Computed values

PBEsol run on MnFe2Si (Fm-3m), +2% biaxial strain in the (001) plane finished: theoretical density = 7.602 g/cm³, mean nearest-neighbour distance = 2.401 Å, minimum first-shell distance around Mn = 2.401 Å, d_max from Mn to its first coordination shell = 2.401 Å, ε_zz (z normal to the (001) plane) = -2.858 %
r²SCAN run on V2Ni (#139) finished: theoretical density = 7.170 g/cm³, mean nearest-neighbour distance = 2.527 Å, cell length a = 2.978 Å, length of lattice vector c = 8.388 Å, mean distance between the nickel site and the 8 closest atoms = 2.528 Å
PBEsol run on La2DyAg (#139) finished: theoretical density = 7.816 g/cm³, mean nearest-neighbour distance = 3.240 Å, cell length a = 5.217 Å, length of lattice vector c = 17.12 Å, mean distance between the dysprosium site and the 4 closest atoms = 3.100 Å
r²SCAN run on TaRuCu4 (F-43m) finished: theoretical density = 11.83 g/cm³, mean nearest-neighbour distance = 2.502 Å, cell length a = 6.701 Å, mean distance between the copper site and the 6 closest atoms = 2.369 Å
r²SCAN run on TaNi2Pd (#59) finished: theoretical density = 12.77 g/cm³, mean nearest-neighbour distance = 2.587 Å, cell length a = 4.350 Å, b = 5.307 Å, length of lattice vector c = 4.560 Å, mean distance between the nickel site and the 12 closest atoms = 2.645 Å
PBEsol run on Ag4Sn (R-3m) finished: theoretical density = 9.963 g/cm³, mean nearest-neighbour distance = 2.871 Å, cell length a = 3.001 Å, length of lattice vector c = 35.28 Å, mean first-shell distance ⟨R⟩ for the Ag site = 2.928 Å [measured: Ag4Sn (Mg type (hP2), P63/mmc): density = 10 g/cm³]
PBEsol run on CoNi3Pd2 (P3m1) finished: theoretical density = 10.35 g/cm³, mean nearest-neighbour distance = 2.482 Å, cell length a = 2.583 Å, length of lattice vector c = 12.44 Å, mean distance between the palladium site and the 12 closest atoms = 2.646 Å
r²SCAN run on Mg2Hg5S5Se2 (Cm) finished: theoretical density = 6.252 g/cm³, mean nearest-neighbour distance = 2.527 Å, cell length a = 13.86 Å, b = 4.203 Å, length of lattice vector c = 12.54 Å, cell angle beta (conventional cell) = 95.31 degrees
r²SCAN run on Hf2RhNi3Al2 (#156) finished: theoretical density = 9.753 g/cm³, mean nearest-neighbour distance = 2.506 Å, cell length a = 4.073 Å, length of lattice vector c = 8.175 Å, mean distance between the rhodium site and the 11 closest atoms = 2.684 Å
HSE06 run on SrCaNI (#187), P3m1 order with 100% unlike pairs finished: theoretical density = 4.489 g/cm³, mean nearest-neighbour distance = 2.769 Å
PBEsol run on CeNi2Si2 (I4/mmm) finished: theoretical density = 6.940 g/cm³, mean nearest-neighbour distance = 2.456 Å, cell length a = 3.991 Å, length of lattice vector c = 9.422 Å, mean distance between the nickel site and the 4 closest atoms = 2.303 Å [measured: a = 4.036, c = 9.576 Å (polycrystal, Guinier powder X-ray diffraction)]
r²SCAN run on AuPdCo6In4 (#156) finished: theoretical density = 10.16 g/cm³, mean nearest-neighbour distance = 2.611 Å, cell length a = 4.394 Å, length of lattice vector c = 10.90 Å, mean distance between the palladium site and the 14 closest atoms = 2.910 Å
r²SCAN run on Au2AlGaSSe3 (P1) finished: theoretical density = 6.588 g/cm³, mean nearest-neighbour distance = 2.364 Å, cell length a = 6.314 Å, b = 6.339 Å, length of lattice vector c = 6.456 Å, mean distance between the gold site and the 4 closest atoms = 2.764 Å
r²SCAN+rVV10 run on Bi2GaSbTe6 (#8) finished: theoretical density = 6.835 g/cm³, mean nearest-neighbour distance = 2.880 Å, cell length a = 14.93 Å, b = 8.411 Å, length of lattice vector c = 11.81 Å, cell angle beta (conventional cell) = 115.8 degrees
r²SCAN run on Au3VTe4 (#111) finished: theoretical density = 8.662 g/cm³, mean nearest-neighbour distance = 2.644 Å, cell length a = 6.091 Å, length of lattice vector c = 5.954 Å, mean distance between the vanadium site and the 4 closest atoms = 2.547 Å
r²SCAN run on BiTe (Fm-3m), +1.5% biaxial strain in the (001) plane finished: theoretical density = 8.057 g/cm³, mean nearest-neighbour distance = 3.219 Å, minimum first-shell distance around Te = 3.219 Å, d_max from Te to its first coordination shell = 3.283 Å, ε_zz (z normal to the (001) plane) = -0.489 % [measured: unstrained BiTe (tsumoite, P-3m1): density = 8.16 g/cm³ (measured specific gravity)]
r²SCAN run on In13C2 (#166) finished: theoretical density = 5.906 g/cm³, mean nearest-neighbour distance = 2.400 Å, cell length a = 8.511 Å, length of lattice vector c = 20.40 Å, mean first-shell distance ⟨R⟩ for the In site = 2.900 Å
r²SCAN run on CsKNaYCl6 (F-43m) finished: theoretical density = 2.734 g/cm³, mean nearest-neighbour distance = 2.856 Å, cell length a = 10.64 Å, mean distance between the potassium site and the 12 closest atoms = 3.764 Å
r²SCAN run on AgCa2GaS4 (#31) finished: theoretical density = 3.095 g/cm³, mean nearest-neighbour distance = 2.422 Å, cell length a = 8.446 Å, b = 7.285 Å, length of lattice vector c = 6.732 Å, mean distance between the calcium site and the 4 closest atoms = 2.718 Å
r²SCAN+rVV10 run on V2MoSe4Te2 (#156) finished: theoretical density = 6.179 g/cm³, mean nearest-neighbour distance = 2.576 Å, cell length a = 3.407 Å, length of lattice vector c = 20.55 Å, mean distance between the vanadium site and the 6 closest atoms = 2.513 Å
r²SCAN+rVV10 run on Ir3Te4 (#166) finished: theoretical density = 11.05 g/cm³, mean nearest-neighbour distance = 2.631 Å, cell length a = 3.974 Å, length of lattice vector c = 35.83 Å, mean distance between the iridium site and the 6 closest atoms = 2.626 Å
r²SCAN+D3(BJ) run on AlGaS2Se (#36) finished: theoretical density = 3.883 g/cm³, mean nearest-neighbour distance = 2.301 Å, cell length a = 3.660 Å, b = 18.91 Å, length of lattice vector c = 5.927 Å, mean distance between the aluminum site and the 6 closest atoms = 2.474 Å
PBEsol run on ScWCo (#74) finished: theoretical density = 10.30 g/cm³, cell length a = 5.076 Å, b = 5.201 Å, mean distance between the cobalt site and the 12 closest atoms = 2.759 Å
r²SCAN run on PtIn3 (#139) finished: theoretical density = 10.72 g/cm³, mean nearest-neighbour distance = 3.087 Å, cell length a = 4.384 Å, length of lattice vector c = 8.695 Å, mean distance between the indium site and the 12 closest atoms = 3.092 Å
HSE06 run on BaYAlO4 (Imma) finished: theoretical density = 5.158 g/cm³, mean nearest-neighbour distance = 2.087 Å, cell length a = 6.280 Å, b = 6.977 Å, length of lattice vector c = 9.323 Å, mean distance between the yttrium site and the 6 closest atoms = 2.276 Å
r²SCAN run on Sc2PdAu (P4/mmm) finished: theoretical density = 8.725 g/cm³, mean nearest-neighbour distance = 2.892 Å, mean distance between the gold site and the 14 closest atoms = 3.120 Å
PBEsol run on CeIrAl4Ga2 (#123) finished: theoretical density = 6.673 g/cm³, mean nearest-neighbour distance = 2.558 Å, cell length a = 4.201 Å, length of lattice vector c = 8.174 Å, mean first-shell distance ⟨R⟩ for the Ga site = 2.358 Å
PBEsol run on CoRhAl (#156) finished: theoretical density = 8.069 g/cm³, mean nearest-neighbour distance = 2.479 Å, cell length a = 2.693 Å, length of lattice vector c = 12.37 Å, mean distance between the rhodium site and the 12 closest atoms = 2.664 Å
r²SCAN run on Pt5Cu (#189) finished: theoretical density = 19.31 g/cm³, mean nearest-neighbour distance = 2.735 Å, cell length a = 4.738 Å, length of lattice vector c = 4.594 Å, minimum distance from Pt to any other atom = 2.734 Å
r²SCAN run on V4Mo3Ir (#123) finished: theoretical density = 9.987 g/cm³, mean nearest-neighbour distance = 2.628 Å, cell length a = 3.047 Å, length of lattice vector c = 12.24 Å, mean distance between the iridium site and the 8 closest atoms = 2.672 Å
r²SCAN+rVV10 run on GeTe3 (#11) finished: theoretical density = 6.518 g/cm³, mean nearest-neighbour distance = 2.884 Å, cell length a = 6.144 Å, b = 4.156 Å, length of lattice vector c = 9.105 Å, cell angle beta (conventional cell) = 93.48 degrees
r²SCAN run on Zr3VSb2As2 (#187) finished: theoretical density = 6.939 g/cm³, mean nearest-neighbour distance = 2.710 Å, cell length a = 3.930 Å, length of lattice vector c = 25.68 Å, mean distance between the vanadium site and the 6 closest atoms = 2.665 Å